DFT results

crystal  space group  system  measured  theory  cell volume per atom [A^3/atom]
Ta3VO10  Pm  at 5 GPa  -  MACE-MPA-0 (machine-learned potential)  13.4
bcc Fe  Im-3m  -  volume 11.77 Å³/atom (300 K, diffraction)  PBEsol  10.8
TiBiSc2O6  R3  -  -  PBE  12.8
ZnCaO2  P-4m2, tetragonal  -  -  PBE  14.9
Sn6SrN8  Imm2, orthorhombic  -  -  MACE-MPA-0 (machine-learned potential)  19.5
SnMg2Te3  Immm, orthorhombic  -  -  PBE  28.9
Ti2SrBaO6  Fm-3m, cubic  (110) plane strained biaxially by +1%  -  PBE  12.9
cubic perovskite BiAlO3  Pm-3m, cubic  under an applied pressure of 5 GPa  -  r²SCAN+SOC  10.4
NiAs-type MnSb  P63/mmc  -  volume 21.42 Å³/atom (diffraction)  r2SCAN  21.6
Sn2Hg2SeTe3  P4/mmm, tetragonal  -  -  PBE  29.7
GaInPAs  Pmm2, orthorhombic  +1.2% [010] uniaxial strain  -  SevenNet-l3i5+D3(BJ) (machine-learned potential)  24.2
LiNaSe  F-43m, cubic  (001) plane strained biaxially by -2.25%  -  LDA  20.4